MgB2O3F2 (P21); HSE06; calculated least direct gap: 9.24 eV
GaY2N3 (Pnma); r2SCAN; calculated least direct gap: 1.13 eV
ThAl2CaO6 (Pmn21); r2SCAN; calculated least direct gap: 5.54 eV
HfAg2SiO5 (Cmcm); r2SCAN; calculated least direct gap: 1.43 eV
Li3SrCuS3 (R3m); HSE06; calculated least direct gap: 3.16 eV
Cu2HoO4 (C2/c); HSE06 (remark: 4f levels left out); calculated least direct gap: 2.15 eV
Mg2V3S5 (C2/m); HSE06; calculated least direct gap: 3.24 eV
B2 cesium auride; HSE06; calculated least direct gap: 1.82 eV; calculated band gap with spin-orbit coupling: 1.14 eV [measured: optical gap 2.5 eV (strong excitonic absorption threshold, weaker absorption at lower energies, optical absorption)]
double perovskite Ba2MnWO6 (Fm-3m); r²SCAN+U; calculated least direct gap: 2.43 eV
fergusonite YNbO4 (C2/c); HSE06; calculated least direct gap: 5.38 eV; calculated band gap with spin-orbit coupling: 5.24 eV [measured: band gap 4.55 eV (monoclinic fergusonite, powder, UV-vis diffuse reflectance), optical gap 4.4 eV (luminescence excitation spectrum)]
LiK2RbGe2Si2 (Pnma); HSE06; calculated least direct gap: 1.88 eV; calculated band gap with spin-orbit coupling: 1.86 eV
Ca3Cu8O11 (Ama2); r²SCAN+U+rVV10; calculated least direct gap: 0.65 eV
Sc2Ca2O5 (P21/m); r2SCAN; calculated least direct gap: 3.34 eV
TcNd6O12 (R-3); HSE06 (remark: 4f levels left out); calculated least direct gap: 1.63 eV
VSe5 (C2); HSE06; calculated least direct gap: 1.77 eV
CuAgSF6 (P-1); r²SCAN+rVV10; calculated least direct gap: 0.61 eV